First-principles data

formula  space group  case  functional  calculated smallest direct gap [eV]  lab value
ordered MgS<sub>0.8</sub>Se<sub>0.2</sub>  R3m  -  r2SCAN0  4.859  -
half-Heusler LiZnN  -  +0.8% biaxial strain in the (110) plane  HSE06@PBE  1.832  unstrained LiZnN (F-43m): band gap 1.91 eV (at an unstated temperature)
ordered Hf<sub>0.5</sub>Zr<sub>0.5</sub>S<sub>2</sub>  P-3m1  at 2 GPa  LDA  1.139  -
ordered WS<sub>1.75</sub>Se<sub>0.25</sub>  P3m1  +2.4% uniaxial strain along [1-100]  PBE0@PBE  2.377  -
CdZnGe<sub>4</sub>O<sub>10</sub>  Amm2  -2.4% biaxial strain in the (001) plane, other dimensions held  LDA  1.720  -
KLiNb2O6  R3  -3% biaxial strain in the (0001) plane  HSE06@PBE  6.023  -
Li<sub>2</sub>Pb<sub>2</sub>Mg<sub>2</sub>O<sub>5</sub>  P-3m1  -  PBEsol  0.648  -
TiGeO<sub>4</sub>  F-43m  at 6 GPa  GW (G₀W₀@PBE)  7.094  -